Computed values

We ran r²SCAN on Be4CuN3 (R-3m) and found that its bulk elastic modulus is 202 GPa.
When BiAuKRb (Ama2) is calculated with r²SCAN+rVV10, the ΔHf is -0.49 eV atom⁻¹.
When Al3FeMn5B6 (Amm2) (double counting: fixed, bands: r2scan, kelvin: 600) is calculated with r²SCAN+DMFT at 600 K with a fixed double counting, paramagnetic, the band gap of the paramagnetic state from DMFT is 0.0 eV, the largest long-time local moment (z component, paramagnetic DMFT) is 0.80 μB and the maximum root-mean-square z component of the instantaneous local moment in DMFT is 1.88 μB.
When GaCr2N MAX phase is calculated with r²SCAN, the highest magnetic moment on any atom is 2.20 μB, the magnetisation μ0M is 0.00 T, the absolute spin polarisation at the Fermi level is 0.00 % and the energy change from FM to the most stable non-FM ordering is -158 meV per magnetic atom. In experiments on it, the ordered moment is 1.56 μB (for Cr, 6 K, neutron powder diffraction).